Computed values

| crystal | symmetry | case | functional | remark | result | experiment |
|---|---|---|---|---|---|---|
| ordered Li0.8Na0.2F | I4/mmm | Cd on the Li site (site 1 of 2), 1 in 20 | r2SCAN meta-GGA | - | energy of substitution 5.74 eV | - |
| Ti2C | Fd-3m | - | vdW-DF-C09 | - | density of states within about 0.4 eV of the Fermi energy 0.522 states/eV per atom | - |
| PtO2 | P63mc | sheet, 3 layers | PBE0@PBE | - | computed electronic band gap 3.70 eV | PtO2 (P-3m1): band gap = 1.8 eV (nanostructure, quoted from Jin et al.) |
| sphalerite (ZnS) | - | Cl on the S site, 1 in 16 | PET-OMAD-S (machine-learned potential) | - | energy of substitution 0.78 eV | - |
| ordered Mg0.5Zn0.5O | P4/mmm | neutral O vacancy (next to 4 Mg and 2 Zn), 32-atom cell, from the pure elements | WC | doubtful: it includes the strain energy of another functional's geometry | E_f 6.09 eV | - |
| Li3InGa | - | (11-20)-oriented film, about 9 Å thick, with Cd for the outermost In | RPBE | - | vacuum work function 3.58 eV | - |
| orthorhombic NiGe(0 0 1) surface | Pnma | 5.7 Å film | RPBE | - | vacuum work function 4.07 eV | - |
| CeLaTa2S2 | P4mm | Sc substituting for Ce, 1 in 4 | DFT (PBE) | - | energy of substitution 0.34 eV | - |
| CdHgS2 | P3m1 | (11-20) surface, 6.2 Å film | PET-MAD-S 1.6 (machine-learned potential) | - | surface energy 0.34 J m-2 | - |
| ordered Sn0.25Ge0.75 | R3m | - | revPBE+D3(BJ) | - | computed electronic band gap 0.00 eV | - |
| HfZrCN(11-20) surface | P3m1 | 4.8 Å film | DFT (PBEsol) | - | vacuum work function 3.48 eV | - |
| c-Si(0 0 1) surface | - | 16.3 Å film, hydrogen-capped | HSE06@PBE | - | electron affinity 3.68 eV | - |